First-principles data

Calculations on Cs₂ZnSn₃Se₈ [P2₁2₁2₁, #19] with PBE0 (remark: it relaxed far from the starting structure) yield a ΔH_f of -0.79 eV per atom.

With HSE06+D3, we obtain for Heusler Ru₂HfSn a calculated E_gap of 0.37 eV.

Calculations on BeBr2 [Ibam] with HSE06+D3 yield a ΔH_f of -1.09 eV per atom. In the lab, it shows a formation enthalpy of -355.6 kJ/mol (298 K).

Calculations on Ca₄LaO(BO₃)₃ [Cm, #8] with revTPSS yield an elastic modulus C33 of 151 GPa, an elastic modulus C44 of 32.0 GPa and an elastic modulus C66 of 44.8 GPa.

Calculations on berthierite (FeSb₂S₄) with RPBE (remark: in its own antiferromagnetic order) yield a magnetic moment of 0.00 μB/atom.

Calculations on SnGeS₃ [P2₁/c, #14] (on the r2SCAN+rVV10 structure) with LC-ωPBE yield a calculated lowest direct bandgap of 6.75 eV. When SnGeS3 (P21/c) is measured, the band gap is 2.23 eV.

Calculations on La₁₀OSe₁₄ [I4₁/acd, #142] with HSE06+D3 yield a cell volume per atom of 25.5 Å3/atom. In experiments on it, the volume is 26.52 Å³/atom (153 K, diffraction).

With PBE+D3, we obtain for Na₂ZnSn₂S₆ [Fdd2, #43] a ΔH_f of -0.73 eV per atom.

Calculations on schreibersite (Fe₃P) with rev-vdW-DF2 yield a magnetic moment of 1.36 μB/atom. When it is measured, the saturation moment per atom is 1.44 μB (saturation, extrapolated).

Calculations on rhombohedral B4C [R-3m] with HSE06+D3 (remark: of the electrons alone, at long wavelengths) yield a refractive index n of 2.69 and an optical birefringence of 0.248. When it is measured, the refractive index is 3.231 (trigonal, at 589 nm).

With r2SCAN+D4, we obtain for β-MnS (remark: without LO-TO splitting) a top zone-centre optical mode of 292 cm^-1. Experiment gives MnS (rock salt, Fm-3m) a highest zone-centre phonon of 185 cm⁻¹ (infrared reflectance).

With revTPSS, we obtain for Cr3Si [Pm-3n] an elastic modulus C33 of 536 GPa, an elastic modulus C44 of 155 GPa and an elastic modulus C66 of 155 GPa. As measured, Cr3Si (Pm-3n) has a C44 of 129 GPa.

Calculations on VOCl [Pmmn, #59] (on the r2SCAN+U+rVV10 structure) with G0W0 from r2SCAN yield a calculated lowest direct bandgap of 2.25 eV. When VOCl (Pmmn) is measured, the optical gap is 2.1 eV (roughly, at an unstated temperature, by optical absorption, on thin flakes).

Calculations on enargite-type Cu₃PS₄ with HSE06+D3 yield a cell volume per atom of 16.8 Å3/atom. Experimentally, it has a volume of 17.52 Å³/atom (diffraction).

Calculations on beryllonite (NaBePO₄) [P2₁/c, #14] with DFT (PBEsol) yield an electronic contribution to the dielectric constant of 2.56.

With r2SCAN meta-GGA, we obtain for Pb₃Bi₂S₆ [Cmcm, #63] a unit-cell edge length a of 4.110 angstrom, a unit-cell edge length b of 13.508 angstrom and a unit cell dimension c of 20.825 angstrom. As measured, it has a = 4.09, b = 13.58, c = 20.51 Å (diffraction, on the paper's own axes).

With vdW-DF-cx, we obtain for rhombohedral Sb a cell volume per atom of 30.3 Å3/atom. When it is measured, the volume is 30.20 Å³/atom (diffraction).

With revTPSS, we obtain for FeGa3 [P42/mnm] a cell volume per atom of 15.3 Å3/atom. Measurements on FeGa3 (P42/mnm) find a volume of 16.12 Å³/atom (diffraction).

With SCAN, we obtain for tolbachite (CuCl₂) (remark: in its own antiferromagnetic order) a magnetic moment of 0.00 μB/atom.

With vdW-DF-cx, we obtain for NaInO2 [R-3m] a cell volume per atom of 12.5 Å3/atom.

Calculations on matlockite-type BiOCl with RPBE (remark: it relaxed far from the starting structure) yield a unit-cell edge length a of 3.936 angstrom and a unit cell dimension c of 9.530 angstrom. Experiment gives it a = 3.883, c = 7.347 Å (tetragonal).

Calculations on pyrite-type RuS₂ with HSE06+D3 yield a cell volume per atom of 14.2 Å3/atom. Measurements on it find a volume of 14.72 Å³/atom (diffraction).

Calculations on cubic NiO with rev-vdW-DF2 yield a unit-cell edge length a of 4.162 angstrom. Experimentally, it has a = 4.177 Å (rock salt, 299 K, X-ray diffraction).

With r2SCANh, we obtain for Cd₂SnO₄ [Pbam, #55] (on the r2SCAN structure) a calculated E_gap of 1.90 eV.